{"compound": "HfSiO₄", "space_group": "F-43m", "lab value": "HfSiO4 (I41/amd): highest zone-centre phonon 1022 cm⁻¹ (powder, Raman spectroscopy)", "method": "PBE", "remark": "without LO-TO splitting", "highest phonon wavenumber at q = 0 (without LO–TO splitting) [cm^-1]": 1044}
{"compound": "B3NPAs", "space_group": "P3m1", "method": "PBE", "remark": "without LO-TO splitting", "highest phonon wavenumber at q = 0 (without LO–TO splitting) [cm^-1]": 968}
{"compound": "GaSbSeTe₂", "system": "nanosheet", "method": "PBE", "remark": "without LO-TO splitting", "highest phonon wavenumber at q = 0 (without LO–TO splitting) [cm^-1]": 195}
{"compound": "SiTi", "space_group": "Fm-3m", "system": "under biaxial strain of -1.5% in the (001) plane", "method": "r2SCAN", "remark": "without LO-TO splitting", "highest phonon wavenumber at q = 0 (without LO–TO splitting) [cm^-1]": 426}
{"compound": "WMoO4", "space_group": "P21/c", "method": "PET-MAD-S 1.6 (machine-learned potential)", "remark": "without LO-TO splitting", "highest phonon wavenumber at q = 0 (without LO–TO splitting) [cm^-1]": 739}
{"compound": "SbInSe₂Te", "system": "nanosheet, biaxial strain ε_∥ = +0.5%", "method": "PET-OMAD-S (machine-learned potential)", "remark": "without LO-TO splitting", "highest phonon wavenumber at q = 0 (without LO–TO splitting) [cm^-1]": 190}
{"compound": "NaCl-type CaTe", "method": "r2SCAN", "remark": "without LO-TO splitting", "highest phonon wavenumber at q = 0 (without LO–TO splitting) [cm^-1]": 157}
{"compound": "HfGeO₄", "space_group": "Pmn2₁", "method": "MACE-MPA-0+D3(BJ) (machine-learned potential)", "remark": "without LO-TO splitting", "highest phonon wavenumber at q = 0 (without LO–TO splitting) [cm^-1]": 777}